orthorhombic PbO (lead oxide) (space group Pmn2_1), two-dimensional (2D) nanosheet, layer count 1
functional: vdW-DF2
ionization potential: 4.61 eV

tetragonal CuLaOSe (space group P4/nmm), (100) surface, 6.1 Å slab
functional: DFT (PBE)
ionization potential: 3.30 eV

MnBi2Se2Te2 (space group R3m), sheet, 2 layers
functional: vdW-DF
remark: doubtful
ionization potential: 4.04 eV

FePTe3, two-dimensional (2D) nanosheet
functional: SCAN
ionization potential: 5.26 eV

monoclinic ordered Mg0.5Zn0.5Cl2 (space group C2/m), two-dimensional (2D) nanosheet, number of layers: 2
functional: HSE06@PBE
ionization potential: 8.94 eV

GeSnO4 (space group Cmmm), (010) surface, 10.0 Å film
functional: DFT (PBE)
ionization potential: 7.17 eV

GaAlP2, (11-20) film, about 8 Å thick ({110} on the underlying cubic axes), with As for the outermost P
functional: DFT (PBEsol)
ionization potential: 5.24 eV

trigonal ordered In0.5Al0.5Se0.5Te0.5 (space group P3m1), two-dimensional (2D) nanosheet, number of layers: 3
functional: optB88-vdW
remark: doubtful
ionization potential: 5.68 eV

tetragonal ordered PbSe0.5Te0.5 (space group P4mm), (110) surface, 9.5 Å slab
functional: DFT (LDA)
ionization potential: 4.89 eV

monoclinic InTe (indium telluride) (space group C2/m), (110) surface, 16.6 Å slab
functional: DFT (PBE)
ionization potential: 5.12 eV

rhombohedral GeSb2Se4 (space group R3m), two-dimensional (2D) nanosheet, layer count 1
functional: HSEsol
remark: doubtful
ionization potential: 5.07 eV

beta-Ga2O3 (space group C2/m), (001) surface, 11.2 Å slab
functional: rev-vdW-DF2
ionization potential: 7.03 eV

Al4P2AsSb (space group R3m), (11-20) surface, 4.1 Å film
functional: r²SCAN+D3(BJ)
ionization potential: 5.88 eV

orthorhombic Sb2Se3 (space group Pnma), two-dimensional (2D) nanosheet, number of layers: 3
functional: PBE+D2
ionization potential: 4.96 eV
experimental value: Sb2Se3 (orthorhombic, Pbnm setting, Pnma): ionisation energy = 5.13 eV ((100) face, XPS valence band edge and secondary electron cut-off)

rosiaite-type PbSb2O6, (11-20) surface, 5.4 Å slab
functional: WC
ionization potential: 6.68 eV

SnGeBi4Se8 (space group Cm), sheet, 1 layer
functional: r²SCAN+D3(BJ)
remark: doubtful
ionization potential: 5.80 eV